First-principles data

Calculations on Fe2OsAl2Si3 (P-1) with r²SCAN yield a ρ_calc of 7.13 g/cm3, an E_hull (compound itself excluded from the hull) of 67 meV/atom and an atomisation energy per atom of 5.18 eV per atom.

Calculations on orthorhombic LaAsSe (Pnma, #62) (temperature: 300) with Boltzmann equation in r2SCAN+rVV10 yield an average κL at 300 K (BTE, r2SCAN) of 4.49 W/m-K, a smallest principal value of the lattice thermal conductivity tensor at 300 K from the Boltzmann transport equation with r²SCAN of 3.07 W/m-K, a max-to-min anisotropy ratio of the phonon thermal conductivity at 300 K from r²SCAN BTE calculations of 1.88, a r2SCAN BTE mode-averaged phonon linewidth normalized by frequency at 300 K of 0.73 % and a coherence fraction κC/(κP + κC) at 300 K from r2SCAN BTE calculations of 4.29 %.

Calculations on trigonal CdBiTeI3 (P3m1, #156) with r²SCAN yield a modulus of elasticity in shear of 7 GPa and a modulus of elasticity in tension of 17 GPa.

Calculations on AgAuSe2 (C2/m) with r2SCAN+rVV10 yield a ρ_calc of 8.93 g/cm3, an atomisation energy per atom of 3.10 eV per atom and a N(EF) of 0.287 per eV per atom.

Calculations on rhombohedral zinc zirconate (ZnZrO3) (R-3c, #167) with r2SCAN+rVV10 yield a magnetic moment per atom of 0.00 Bohr magnetons per atom.

With HSE, we obtain for CsSnBi (C2221) a theoretical min. direct gap of 1.62 eV and a theoretical fundamental gap including spin–orbit effects of 1.42 eV.

With Boltzmann equation in r2SCAN, we obtain for monoclinic BiSb7O19 (Pc, #7) (temperature: 300) a mean relative phonon linewidth at 300 K (r2SCAN) of 1.4 % and a coherence fraction κC/(κP + κC) at 300 K from r2SCAN BTE calculations of 11.40 %.

With r²SCAN, we obtain for BeAl2S4 (I-4) a ρ_calc of 2.37 g/cm3, an E_hull (compound itself excluded from the hull) of 8 meV/atom and an atomisation energy per atom of 4.50 eV per atom.

With Boltzmann equation in PET-MAD, on a structure that the potential relaxed and DFT didn't, we obtain for Ca2Ge (Fm-3m) (temperature: 300) a direction-averaged lattice thermal conductivity at 300 K from the phonon BTE with a machine-learning interatomic potential of 5.61 W/m-K, a MLIP-BTE lattice thermal conductivity κL in the best-conducting direction at 300 K of 5.61 W/m-K, a lattice contribution to the thermal conductivity at 300 K, minimized over direction (Boltzmann equation, ML interatomic potential) of 5.61 W/m-K, an anisotropy factor κ_lat(max)/κ_lat(min) at T = 300 K from the BTE with MLIP force constants of 1.00, an isotropic average of κl at 300 K in the absence of isotopic disorder (MLFF-based Boltzmann transport calculation) of 5.78 W/m-K and an avg. phonon linewidth/frequency (300 K, BTE, ML potential) of 1.94 %.

With r2SCAN+rVV10, we obtain for rhombohedral CaGe2As2 (R-3m, #166) a mean atomic volume of 22.2 A^3/atom.

Calculations on rhombohedral SrBaO2 (R-3m, #166) (wavelength: 248, thickness: 2000, diameter: 80, bias: 5, gap: HSE06, bands: semilocal) with HSE06, with r2SCAN's spin-orbit correction yield a theoretical band gap energy Eg of the photodiode material of 3.96 eV.

Calculations on anatase titania with r²SCAN yield a bulk elastic modulus of 199 GPa. Measurements on TiO2 (I41/amd) find a bulk modulus of 179 GPa (anatase, single crystal, 298 K, high-pressure single-crystal X-ray diffraction).

Calculations on orthorhombic ScSbO4 (Pnc2, #30) with r²SCAN yield an a-axis lattice thermal conductivity at 300 K (r2SCAN, phonon BTE) of 16.90 W/m-K, a lattice thermal cond. κ_latt ∥ b (T = 300 K, r2SCAN, Boltzmann eq.) of 19.22 W/m-K, a κL along c at 300 K (r2SCAN-BTE) of 18.09 W/m-K, a MFP below which phonons contribute 50% of κ_lat at 300 K (r²SCAN, BTE) of 70.1 nm, an average lattice thermal conductivity κL at 300 K without isotope scattering (Boltzmann transport equation, r2SCAN) of 18.15 W/m-K and a Γ_4ph/Γ_total of heat-carrying phonons at 300 K (r2SCAN, BTE) of 2.0 %.

With r2SCAN+U, we obtain for the (130) surface of CaMnO3 (Cmcm) a surface energy of 1.03 J m⁻².

Calculations on orthorhombic Bi2AuHf5 (Pnma, #62) with r2SCAN+rVV10 yield a mean atomic volume of 22.0 A^3/atom.

Calculations on the (210) face of tetragonal MnMg4Te4S (I-4, #82) with r2SCAN+rVV10 yield a valence band maximum below the vacuum level of 5.77 eV.

With r²SCAN, we obtain for monoclinic ZnCdSb2 (P2_1/c, #14) a ρ_calc of 6.52 g/cm3, an E_hull (compound itself excluded from the hull) of 11 meV/atom and an atomisation energy per atom of 1.99 eV per atom.

With a fit to the RPA's screening (on r2SCAN's bands), we obtain for orthorhombic CaNaCsI3Br (Pnma, #62) a range-separation parameter μ of 1.14 Å⁻¹.

With derived from HSE06, and from the Bethe-Salpeter equation (on r2SCAN's bands, from G0W0's gap), with any spin-orbit correction, we obtain for CaFe2O4-type strontium yttrate an excitation energy of the lowest optically active exciton, including any spin-orbit correction of 6.04 eV.

With r²SCAN, we obtain for the (110) face of cubic InCa3O (Pm-3m, #221) a work function of 2.48 eV.

With r²SCAN, we obtain for orthorhombic Pd3LiH4 (Pbam, #55) a heat of formation of -0.21 eV per atom.

Calculations on orthorhombic GaSbS (Pnma, #62) with r2SCAN+rVV10 yield a heat of formation of -0.49 eV per atom.

Calculations on GaAl3 (Pm-3m) with r²SCAN yield a ρ_calc of 3.89 g/cm3, an E_hull (compound itself excluded from the hull) of 58 meV/atom, an atomisation energy per atom of 3.35 eV per atom and a N(EF) of 0.42 per eV per atom.

Calculations on trigonal Cu2AsPS2 (P3_1, #144) with r²SCAN yield a bulk elastic modulus of 84 GPa.

Calculations on FeC2 (P-6m2) with r²SCAN yield a ρ_calc of 5.83 g/cm3, an E_hull (compound itself excluded from the hull) of 744 meV/atom, an atomisation energy per atom of 5.89 eV per atom and a N(EF) of 0.07 per eV per atom.

With r2SCAN+rVV10, we obtain for BaBi2 (P21/c) (no spin) a ρ_calc of 7.63 g/cm3 and an atomisation energy per atom of 3.13 eV per atom.

With r²SCAN, we obtain for rhombohedral Sn5Pt4Zr4Mg2 (R3m, #160) a heat of formation of -0.89 eV per atom.

Calculations on hexagonal InTiZrC (P6_3mc, #186) (spin-orbit: if heavy) with phonons alone in r2SCAN, at 300 K yield an intrinsic (phonon-limited) resistivity ρe-ph at T = 300 K (r²SCAN plus SOC correction, if any) of 14.39 uOhm cm and an electronic mean free path ℓ at T = 300 K from r²SCAN, with any spin–orbit coupling correction included of 15.7 nm.

With r²SCAN, we obtain for rhombohedral Bi3LaNa6 (R-3m, #166) (temperature: 300) a lattice thermal conductivity along the most conductive direction at 300 K (BTE, r2SCAN) of 0.69 W/m-K, an average lattice thermal conductivity κL at 300 K without isotope scattering (Boltzmann transport equation, r2SCAN) of 0.64 W/m-K, a Γ_4ph/Γ_total of heat-carrying phonons at 300 K (r2SCAN, BTE) of 19.0 %, a MFP below which phonons contribute 50% of κ_lat at 300 K (r²SCAN, BTE) of 7.5 nm, an a-axis lattice thermal conductivity at 300 K (r2SCAN, phonon BTE) of 0.69 W/m-K and a lattice thermal cond. κ_latt ∥ b (T = 300 K, r2SCAN, Boltzmann eq.) of 0.69 W/m-K.

Calculations on trigonal Hf2SeS2 (P3m1, #156) with r2SCAN, for the best-conducting or the mean polarisation (remark: above a zero of ε1 at 1.60 eV that is too damped to count) yield a lowest plasmon energy ħω_p (highest-conductivity or averaged polarization) of 20.53 eV.

With AMSET without the carriers' screening of phonons (r2SCAN's bands fitted to HSE06's, with spin-orbit coupling), we obtain for MgCd3Se4 (P-43m) a μp at 600 K from AMSET of 9 cm² V⁻¹ s⁻¹, a p-type PF_max (AMSET, 600 K) of 8.7 μW/(cm K²), a S (AMSET, p = 10¹⁹ cm⁻³, T = 600 K) of 437 μV/K, a peak p-type ZT at 600 K with an assumed lattice thermal conductivity of 0.38, a μh (AMSET, 600 K, second-best axis) of 9 cm² V⁻¹ s⁻¹ and a Fröhlich scattering rate for holes in the pristine material at 600 K of 208.7 per ps.

Calculations on rhombohedral bismuth chromite (BiCrO3) (R3c, #161) (gap: G0W0, wavelength: 193, thickness: 500) with r2SCAN+U yield a theoretical Kane energy parameter of the lowest vertical band-to-band transition of 0.07 eV.